Calculated properties

| Compound | Space group | Case | Functional | Result | measured |
|---|---|---|---|---|---|
| ordered Cs0.5K0.5 | Pm-3m, #221 | - | WC | volume 91.6 Å3/atom | - |
| TiSSe | - | 2D form | PBE+SOC | near-Fermi-level density of states (DOS, window half-width ≈ 0.2 eV) 0.259 states/eV per atom | - |
| GeY2Sb2Te7 | P3m1 | +1.5% biaxial strain in the (0001) plane | DFT-LDA | energy relative to the unstrained structure 3.395 meV/atom; mean in-plane stress σ_∥ (positive = tensile) 1.164 GPa | - |
| YLu2AlN4 (yttrium lutetium aluminum nitride) | R3m, #160 | - | r²SCAN | volume 12.4 Å3/atom | - |
| BiI3 | C2/m | - | PBE+D3(BJ) | calculated min. direct gap 2.315 eV | BiI3 (R-3): smallest direct gap 1.96 eV (single crystal, spectroscopic ellipsometry) |
| rocksalt PbTe | - | - | GGA-PBEsol | average electron effective mass 0.12 m_e | electron mass 0.21 m_e (halite, density-of-states) |
| ordered Sn0.25Ge0.25Si0.5O2 | P3, #143 | under an applied pressure of 6 GPa | HSE06@PBE | calculated min. direct gap 4.952 eV | - |
| ordered Hf0.25Zr0.75O2 | Pmmm, #47 | under an applied pressure of 6 GPa | GGA-PBE | average electron effective mass 0.82 m_e | - |
| CaAl2CGe | P3m1, #156 | - | GGA-PBE | enthalpy of formation -0.10 eV/atom | - |
| ordered Mg0.5Zn0.5O | Pmn21, #31 | -1% (001) biaxial strain | GGA-PBEsol | calculated min. direct gap 1.674 eV | Mg0.5Zn0.5O (alloy, P63mc): band gap 4.5 eV (film) |
| BaSrTi2O6 | Fm-3m | - | DFT-LDA | isotropic Poisson ratio (VRH) 0.239; polycrystalline longitudinal sound velocity 7.918 km/s; shear sound speed (polycrystalline) 4.638 km/s; Debye temperature from elastic constants 670.6 K | - |
| zincblende CdTe | - | - | GW (G₀W₀@PBEsol) | calculated min. direct gap 1.133 eV | band gap 1.44 eV |